hexagonal yttrium oxide [P-3m1, trigonal], Ru on the Y site (Ru_Y), on 1 of 12 sublattice sites / HSE06 / calculated max. energy gap near EF: 1.669 eV / calculated energy gap between occupied and unoccupied states: 0.958 eV / net μ_spin per cell: 1 Bohr magnetons / maximum site-projected spin moment: 0.845 Bohr magnetons; vs measured: undoped Y2O3 (cubic, Ia-3): band gap = 5.6 eV
FeSeO3F [P21/c] / SOGGA11-X (remark: not the ground state) / calculated max. energy gap near EF: 5.734 eV / calculated energy gap between occupied and unoccupied states: 5.734 eV / maximum site-projected spin moment: 4.347 Bohr magnetons
K1 La2 O6 Ta1 [C2/m, monoclinic] / HSE06 / calculated max. energy gap near EF: 5.374 eV / calculated energy gap between occupied and unoccupied states: 5.374 eV
Hf1 O9 Pb3 Zr2 [P3m1, trigonal] / DSH / calculated max. energy gap near EF: 4.705 eV / calculated energy gap between occupied and unoccupied states: 4.705 eV
Mg1 O8 Si2 Zn3 [C2, monoclinic], neutral Si vacancy (V_Si), supercell size: 28 atoms / HSE06 (remark: doubtful) / calculated max. energy gap near EF: 2.629 eV
Cs2PdSb2 [C2/c], Au substituting for Pd, 1 in 6 / HSE06 / calculated max. energy gap near EF: 0.827 eV / calculated energy gap between occupied and unoccupied states: 0.240 eV / net μ_spin per cell: 1 Bohr magnetons / maximum site-projected spin moment: 0.107 Bohr magnetons
Fe1 Li1 O6 Ti2 [R3, rhombohedral], neutral O vacancy (V_O) (site 2 of 2), supercell size: 40 atoms / PBEsol (remark: not the ground state) / calculated max. energy gap near EF: 0.517 eV / calculated energy gap between occupied and unoccupied states: 0.000 eV
Li2O [Fm-3m], H substituting for O, 1 in 16 / PBEsol0 / calculated max. energy gap near EF: 6.339 eV / calculated energy gap between occupied and unoccupied states: 0.000 eV / net μ_spin per cell: 1 Bohr magnetons / maximum site-projected spin moment: 0.022 Bohr magnetons; vs measured: undoped Li2O (Fm-3m): band gap = 8.0 eV
alpha-lead(II) oxide, Ni on the Pb site (Ni_Pb), on 1 of 16 sublattice sites / HSE06 / calculated max. energy gap near EF: 2.164 eV / calculated energy gap between occupied and unoccupied states: 2.164 eV; vs measured: undoped PbO (tetragonal, P4/nmm): band gap = 1.9 eV (indirect)
Ba1 Ca1 Se3 Zn1 [Cmcm, orthorhombic] / TPSSh / calculated max. energy gap near EF: 2.563 eV / calculated energy gap between occupied and unoccupied states: 2.563 eV
Zn3V2O8 (zinc orthovanadate) [Cmce, orthorhombic], Ir on the Zn site (Ir_Zn) (site 2 of 2), on 1 of 6 sublattice sites / LDA / calculated max. energy gap near EF: 1.166 eV / calculated energy gap between occupied and unoccupied states: 0.000 eV; vs measured: undoped Zn3V2O8 (Cmce): band gap = 2.96 eV (powder, UV-vis absorption edge with integrating sphere)
Br6 Cs2 Mn1 Sr1 [P-3m1, trigonal], neutral Br vacancy (V_Br), supercell size: 30 atoms / PBEsol / calculated max. energy gap near EF: 1.603 eV / calculated energy gap between occupied and unoccupied states: 0.000 eV
SiC2N4 [Pn-3m], Ni substituting for C, 1 in 16 / HSE06 / calculated max. energy gap near EF: 3.233 eV / calculated energy gap between occupied and unoccupied states: 2.356 eV
As1 In4 P1 Sb2 [I-42m, tetragonal] / HSE06 / calculated max. energy gap near EF: 0.216 eV / calculated energy gap between occupied and unoccupied states: 0.216 eV
Cd2 Mg1 S3 [P3m1, trigonal], Ga on the Cd site (Ga_Cd) (site 4 of 4), on 1 of 12 sublattice sites / HSE06 / calculated max. energy gap near EF: 2.081 eV / calculated energy gap between occupied and unoccupied states: 0.000 eV
FrAg3S2 [P-3m1], neutral Ag interstitial, 36-atom cell / HSE06 / calculated max. energy gap near EF: 1.276 eV / calculated energy gap between occupied and unoccupied states: 0.258 eV / net μ_spin per cell: 1 Bohr magnetons / maximum site-projected spin moment: 0.227 Bohr magnetons
tetragonal germanium disulfide [I-42d, tetragonal] / evGW0@r²SCAN / calculated max. energy gap near EF: 3.998 eV / calculated energy gap between occupied and unoccupied states: 3.998 eV; vs measured: GeS2 (amorphous): optical gap = 3.2 eV (298 K, approximate)
ordered Cd0.375Zn0.625Se [Pmm2, orthorhombic] / HSE03+SOC / calculated max. energy gap near EF: 1.601 eV / calculated energy gap between occupied and unoccupied states: 1.601 eV
Mg1 O6 Y2 Zr1 [P21/c, monoclinic], neutral Mg vacancy (V_Mg), supercell size: 40 atoms / TASK / calculated max. energy gap near EF: 5.486 eV / calculated energy gap between occupied and unoccupied states: 0.000 eV
MnTiF6 [Fm-3m], neutral Mn vacancy, 32-atom cell / HSE06 / calculated max. energy gap near EF: 2.285 eV / calculated energy gap between occupied and unoccupied states: 0.000 eV / net μ_spin per cell: 13 Bohr magnetons / maximum site-projected spin moment: 4.105 Bohr magnetons
MgAl2O4 spinel [Fd-3m], Se substituting for O, 12.5% Se / LDA / calculated max. energy gap near EF: 2.337 eV / calculated energy gap between occupied and unoccupied states: 2.337 eV
Ge3 N8 Si1 Sn2 [Pm, monoclinic] / PBEsol / calculated max. energy gap near EF: 1.363 eV / calculated energy gap between occupied and unoccupied states: 1.363 eV
LaAlTa2O8 [Cm] / r2SCAN / calculated max. energy gap near EF: 3.863 eV / calculated energy gap between occupied and unoccupied states: 3.863 eV
Mg3In2SnO8 [Cm] / MS0 / calculated max. energy gap near EF: 1.917 eV / calculated energy gap between occupied and unoccupied states: 1.917 eV
CsH (cesium hydride) [P-6m2, hexagonal], Rb on the Cs site (Rb_Cs), on 1 of 18 sublattice sites / DSH / calculated max. energy gap near EF: 5.067 eV / calculated energy gap between occupied and unoccupied states: 5.067 eV; vs measured: CsH (Fm-3m): band gap = 4.4 eV (at zero pressure)
chalcopyrite MgSiAs2 [I-42d], Ge substituting for Si, 1 in 16 / N12-SX / calculated max. energy gap near EF: 1.933 eV / calculated energy gap between occupied and unoccupied states: 1.933 eV; vs measured: undoped MgSiAs2 (I-42d): optical gap = 1.83 eV (at an unstated temperature)
AgCd2InSe4 [I-42m], Hg substituting for Ag, 1 in 4 / HSE06 / calculated max. energy gap near EF: 0.908 eV / calculated energy gap between occupied and unoccupied states: 0.000 eV
Ba1 F5 Ti1 [C2/c, monoclinic], neutral F vacancy (V_F) (site 2 of 3), supercell size: 42 atoms / B1WC / calculated max. energy gap near EF: 4.412 eV / calculated energy gap between occupied and unoccupied states: 0.964 eV / net μ_spin per cell: 7 Bohr magnetons / maximum site-projected spin moment: 1.539 Bohr magnetons
Mn3 O14 P2 Pb3 Te1 [P321, trigonal], neutral Te-on-Pb antisite defect (Te_Pb), supercell size: 46 atoms / r²SCAN+rVV10 (remark: not the ground state) / calculated max. energy gap near EF: 2.007 eV / calculated energy gap between occupied and unoccupied states: 2.007 eV
Ga2Al5N7 [Imm2], As substituting for N (site 1 of 4), 7.14% As / DD-RSH-CAM / calculated max. energy gap near EF: 3.130 eV / calculated energy gap between occupied and unoccupied states: 3.130 eV
F6 Pd1 Zn1 [R-3, rhombohedral], Cd on the Zn site (Cd_Zn), on 1 of 4 sublattice sites / HSE06 / calculated max. energy gap near EF: 3.663 eV / calculated energy gap between occupied and unoccupied states: 3.663 eV
CdTiO3 (cadmium titanate) [Pmc21, orthorhombic], Ga on the Cd site (Ga_Cd) (site 1 of 2), on 1 of 8 sublattice sites / PBEsol / calculated max. energy gap near EF: 2.196 eV / calculated energy gap between occupied and unoccupied states: 0.000 eV; vs measured: undoped CdTiO3 (phase not stated): band gap = 2.8 eV